DFT results

Crystal & Space group & Case & Functional & Remark & Result & lab value \\
\hline
TiAl₃ (titanium trialuminide) & Cmmm, orthorhombic & - & PBE & - & average volume per atom 16.3 Å³/atom & - \\
hexagonal La2O3 & P-3m1 & -2.4% uniaxial strain along [0001] & PBEsol & - & lowest zone-centre optic mode frequency (negative when imaginary) 107.0 cm-1; direction-averaged lattice contribution to the thermal conductivity at room temperature 4.719 W m⁻¹ K⁻¹; phonon thermal conductivity κph in the plane normal to c at room temperature 4.512 W m⁻¹ K⁻¹; κL along the c axis at room temperature 5.133 W m⁻¹ K⁻¹; orientation-averaged phonon thermal conductivity at room temperature for isotopically pure material 4.721 W m⁻¹ K⁻¹ & - \\
Zn₂STe & R3m, rhombohedral & ε_biax = +0.75% in the (0001) plane & MACE-MPA-0+D3(BJ) (machine-learned potential) & - & strain energy Es 0.910 meV per atom; half-trace of the in-plane stress tensor (compression negative) 0.811 GPa & - \\
tetragonal lanthanum carbide & I4/mmm, tetragonal & at 8 GPa & PET-OMat-S (machine-learned potential) & - & average volume per atom 15.8 Å³/atom & LaC2 (I4/mmm) at ambient pressure: volume 16.95 Å³/atom (diffraction) \\
SnGaSrH & P3m1, trigonal & - & PBEsol & - & D_calc 5.407 g cm⁻³; average nearest-neighbor distance ⟨dNN⟩ 2.173 angstrom; a-axis lattice constant 4.426 angstrom; cell parameter along the c axis 5.016 angstrom; ⟨dNN⟩ (Sr site, 3-fold coordination) 2.571 angstrom & a = 4.483, c = 5.191 Å (diffraction) \\
Al₅AgMoW & P4/mmm, tetragonal & - & EAM (force field) & - & modulus of rigidity (Hill average) 25.68 GPa; Hill-averaged Young's modulus 68.74 GPa; second-order elastic constant C11 108.0 GPa; second-order elastic constant C12 79.07 GPa; second-order elastic constant C13 56.13 GPa; second-order elastic constant C33 71.95 GPa & - \\
MoTaCAs & P3m1, trigonal & - & r²SCAN & - & intrinsic resistivity at 300 K 75.8 micro-ohm cm & - \\
w-aluminium nitride & - & - & PBEsol & without LO-TO splitting & top zone-centre optical mode 716 cm-1 & AlN (F-43m): highest zone-centre phonon 646 cm⁻¹ (film, infrared spectroscopic ellipsometry) \\
B₂NP & Cm, monoclinic & uniaxial strain ∥ [010]: +1.5%, transverse dimensions constant & PBE+D3 & - & strain energy Es 3.584 meV per atom; uniaxial normal stress (compression negative) 8.179 GPa & - \\
CdNaSi & P4/nmm, tetragonal & - & PBEsol & - & bulk modulus B 36 GPa & - \\
ZnGeN₂ (zinc germanium dinitride) & R3̄m, rhombohedral & - & PET-MAD-S 1.6+D3(BJ) (machine-learned potential) & - & bulk modulus B 226 GPa & - \\
hexagonal zinc telluride & P6₃mc, hexagonal & +1.6% [0001] uniaxial strain & PBEsol & without LO-TO splitting & top zone-centre optical mode 183 cm-1 & unstrained ZnTe (zinc blende, F-43m): highest zone-centre phonon 177 cm⁻¹ (single crystal, 300 K, off-resonance Raman) \\
AgRb₃Br₄ & Pm3̄m, cubic & - & LDA & doubtful & directionally averaged hole effective mass (harmonic mean) 0.932 m_0 & - \\
ZrVWC2 & R3m & - & PBE & - & average volume per atom 12.3 Å³/atom & - \\
Ru₄YLaSi₄ & Cmmm, orthorhombic & - & PET-OMAD-S (machine-learned potential) & - & bulk modulus B 138 GPa & - \\
NbHfC₂ & P4/nmm, tetragonal & (2,2) superlattice & PBEsol & - & average volume per atom 11.6 Å³/atom & - \\